Simulation summary

We ran DFT (PBEsol) on Ta3Cr (space group P4/mmm, no. 123) (under biaxial strain of -2% in the (100) plane) and found that its theoretical band gap is 0.0 eV.
We ran DFT (r2SCAN) on In6NP4As (space group R3, no. 146) (under biaxial strain of +1% in the (0001) plane) and found that its lattice constant a is 7.137 Å, its lattice constant c is 19.93 Å, its density is 5.109 g/cm³, its mean distance to the nearest neighbour is 2.412 Å, its shortest distance from P to its first shell of neighbours is 2.523 Å and its longest distance from P to its first shell of neighbours is 2.589 Å.
We ran evGW@r²SCAN on Li3AsSe3S (space group Cm, no. 8) and found that its theoretical band gap is 3.7 eV.
When ordered Al1.5Ga0.5O3 (space group Pc, no. 7) (uniaxial strain ∥ [010]: -2%) is calculated with HISS, the theoretical smallest direct gap is 7.624 eV. As measured, Al1.5Ga0.5O3 (alloy, R-3c) has a band gap of 7.88 eV (film, XPS energy-loss onset).
When ordered Mg0.25Cd0.5Hg0.25S (space group Amm2, no. 38) is calculated with DFT (PBEsol) (remark: without LO-TO splitting), the highest zone-center phonon frequency is 327 cm-1.
We ran DFT (PBEsol) on ordered PbZnS1.5Se0.5 (space group R3m, no. 160) (remark: without LO-TO splitting) and found that its highest zone-center phonon frequency is 308 cm-1.
We ran DFT (PBEsol) on YTaGa (space group P4/nmm, no. 129) and found that its formation energy is -0.4 eV/atom.
When SrGe4O9 (space group C2, no. 5) (fixed CaGe4O9 cell) is calculated with DFT (r2SCAN), the theoretical smallest direct gap is 4.194 eV.
We ran hybrid DFT (HSE06) on K4GaBr5 (space group I4, no. 79) and found that its formation energy is -1.7 eV/atom.
When AgLaRu2Ge2 (space group P4mm, no. 99) is calculated with LDA (VWN), the density of states within about 0.2 eV of the Fermi level is 0.302 states/eV per atom.
When TaMoInC (space group P-6m2, no. 187) is calculated with DFT (PBEsol), the volume is 15 Å³/atom.
When LiNbIrIn (space group F-43m, no. 216) is calculated with mBJ, the mean electron effective mass is 0.30 m_e.
When ordered In0.8Al0.2P0.2As0.8 (space group Imm2, no. 44) (at 4.5 GPa) is calculated with DD-PBE0, the theoretical band gap is 1.1 eV.
When Mg6Ga3Si2Ge (space group C2, no. 5) (under biaxial strain of -1.6% in the (001) plane) is calculated with PET-OMAD-S (machine-learned potential), the lowest optical phonon at the zone centre (negative if imaginary) is 72.16 cm⁻¹.
When In2Al4P5Sb (space group P3m1, no. 156) is calculated with PET-OMAD-S (machine-learned potential), the lowest optical phonon at the zone centre (negative if imaginary) is 35.62 cm⁻¹, the mean lattice thermal conductivity at 300 K is 16.24 W/(m K), the lattice thermal conductivity across the c axis at 300 K is 20.23 W/(m K), the lattice thermal conductivity along the c axis at 300 K is 8.277 W/(m K) and the mean lattice thermal conductivity at 300 K with a single isotope of each element is 16.30 W/(m K).
We ran DFT (PBEsol) on InCrO2 (space group R-3m, no. 166) ((11-20)-plane biaxial strain: +1.5%, cell clamped out of plane) and found that its net magnetic moment is 0.7 μB/atom.